SevenNet-0 (machine-learned potential) gives In₄Bi₂SbSe in I4̄2m, #121 a bulk modulus of 33 GPa.
SevenNet-0 (machine-learned potential) predicts that LaMn₂AlGaC in P4mm, #99 has a volume of 15.1 Å³/atom.
DFT-PBEsol predicts that BaHgPH in P4/nmm, #129 has a volume of 21.0 Å³/atom.
DFT-PBEsol gives Ba₃Ga₂O₆ in I4/mmm, #139 a computed smallest direct gap of 1.532 eV.
DFT (LDA) predicts that CsNa₂P in R3̄m, #166 has a volume of 29.0 Å³/atom.
PET-OMat-S (machine-learned potential) gives TiNi₄Au in F4̄3m, #216 a formation energy of -0.31 eV/atom.
DFT-r2SCAN predicts that SnPtS₂Se₂ in C2, #5 (remark: doubtful: it includes the strain energy of another functional's geometry) has a formation energy of -0.17 eV/atom.
DFT-r2SCAN predicts that Cu₄In₃GaO₈ in P3̄m1, #164 has a formation energy of -1.33 eV/atom.
DFT (LDA) gives L10 FePt in P4/mmm (at 3 GPa) a net magnetic moment of 1.53 μB/atom. In experiments on FePt (P4/mmm) at ambient pressure, the net moment is 1.7 μB/atom.
HSEsol gives YScPt₄Zn₆ in Immm, #71 a volume of 16.3 Å³/atom.
DFT-PBEsol predicts that Ga₂Al₂PSb₃ in R3m, #160 (remark: without LO-TO splitting) has a highest zone-center phonon frequency of 416 cm-1.
DFT-r2SCAN gives Mg₄Au₄GaHg₃ in P4̄3m, #215 a formation energy of -0.32 eV/atom.
HSE12 predicts that elpasolite Cs2NaYF6 in Fm-3m has a computed band gap of 9.73 eV.
PET-OMat-S (machine-learned potential) predicts that Ba₄N₂HBr in R3̄m, #166 ((0001) in-plane biaxial strain of +1.5%) has a volume of 28.0 Å³/atom.
DFT-PBEsol gives Lu2Y2GaN5 in R-3m (remark: doubtful: the gap is so narrow that the bands may be inverted) a mean electron effective mass of 0.23 m_e.
HISS predicts that AgCuF₆ in R3̄, #148 has a lowest optical phonon at the zone centre (negative if imaginary) of 122.0 cm⁻¹.
DFT-r2SCAN predicts that Pd₅Al in C2/m, #12 (with the lattice vectors of Pd₅Sn) has a density of states within about 0.2 eV of the Fermi level of 0.789 states/eV per atom.
DFT-r2SCAN predicts that Y₂ScInN₄ in Cmmm, #65 ((001) in-plane biaxial strain of -1.2%) (remark: doubtful) has a mean electronic relative permittivity of 8.514 and a long-wavelength refractive index (mean over directions) of 2.918.
r2SCAN+SOC predicts that TaNi in P4/nmm (+0.75% biaxial strain in the (001) plane) has a volume of 14.3 Å³/atom.
DFT-r2SCAN predicts that SrMo2Si2C in P4/mmm has a phonon-limited resistivity at 300 K of 39.9 μΩ cm.
PET-OMat-S (machine-learned potential) predicts that Pt₃RhCu₂Al₆ in I4mm, #107 ((001) in-plane biaxial strain of +1%) (remark: without LO-TO splitting) has a highest zone-center phonon frequency of 333 cm-1.
r2SCAN+D3(BJ)-ATM gives ilmenite-type ZnTiO3 in R-3 (remark: without LO-TO splitting) a highest zone-center phonon frequency of 710 cm-1.
DFT-PBEsol predicts that SrZn₂P₂ in P3̄m1, #164 (at a pressure of 12 GPa) has a hole mass (harmonic mean over directions) of 0.209 m_e.
GLLB-SC predicts that wurtzite InP in P63mc (-0.8% biaxial strain in the (11-20) plane) has a computed smallest direct gap of 1.504 eV. Experiment gives InP (P63mc) a band gap of 1.42 eV (nanostructure, 300 K, photoluminescence).